AsNbSi (P4/nmm, #129), -2.4% biaxial strain in the (001) plane by DFT-LDA => density of states within about 0.2 eV of the Fermi level 0.186 states/eV per atom
rock salt PbSe (Fm3̄m, #225), +1.5% uniaxial strain along [001] by PET-OMat-S (machine-learned potential) => energy relative to the unstrained cell 2.018 meV/atom, uniaxial stress, positive in tension 1.403 GPa
Ca3BN3 (P4/mmm), -2.4% biaxial strain in the (001) plane by HSE06@PBE => theoretical band gap 1.62 eV
w-AlN, -1% biaxial strain in the (0001) plane by DFT (PBEsol) => bulk modulus 214 GPa [observed: unstrained AlN (4-coordinated, P63mc): bulk modulus 194 GPa]
beta1-Ni₃Si, +1.6% uniaxial strain along [111] by PET-MAD-S 1.6 (machine-learned potential) => energy relative to the unstrained cell 2.793 meV/atom, uniaxial stress, positive in tension 5.361 GPa
Ag₃Rh (Pm3̄m, #221) by DFT (PBEsol) => density 11.22 g/cm³, mean distance to the nearest neighbour 2.815 Å, lattice constant a 3.981 Å, mean distance from Rh to its 12 nearest neighbours 2.815 Å, mean distance from Ag to its 12 nearest neighbours 2.815 Å
GaGeHSr (P3m1, #156) by DFT (PBEsol) => lattice constant a 4.199 Å, lattice constant c 4.869 Å, density 5.159 g/cm³, mean distance from Ge to its 3 nearest neighbours 2.493 Å
hexagonal B₂Mg, +0.8% uniaxial strain along [0001] by vdW-DF-cx => volume 9.8 Å³/atom [observed: unstrained B2Mg (P6/mmm): volume 9.68 Å³/atom (diffraction)]
ordered In₀.₅Al₀.₅N (R3m, #160) by DFT (PBEsol) => hole mass (harmonic mean over directions) 0.337 m_e, shear modulus (Hill average) 75.03 GPa, Young's modulus (Hill average) 194.9 GPa, elastic constant C11 277.5 GPa, elastic constant C12 102.1 GPa
rock salt HK by PBEsol+D3 => electron effective mass 0.47 m_e
cubic F₆K₂Si (Fm3̄m, #225), at 3 GPa by DFT (PBEsol) (remark: without LO-TO splitting) => highest zone-center phonon 735 cm-1 [observed: F6K2Si (Fm-3m) at ambient pressure: highest zone-centre phonon 740 cm⁻¹ (powder, infrared absorption in Nujol mull)]
zinc blende AlAs by GW (G₀W₀@PBE) => theoretical smallest direct gap 2.962 eV [observed: smallest direct gap 3.13 eV (Gamma-Gamma)]